1. rhombohedral MgSnO3 (magnesium metastannate) (R32), pressure: 5 GPa: rigid-ion Morse (force field) mean atomic volume 11 Å3/atom
2. cubic K2Te (potassium telluride) (Fm-3m): PET-MAD-S 1.6 (machine-learned potential) mean atomic volume 45 Å3/atom [expt.: volume = 46.50 Å³/atom (diffraction)]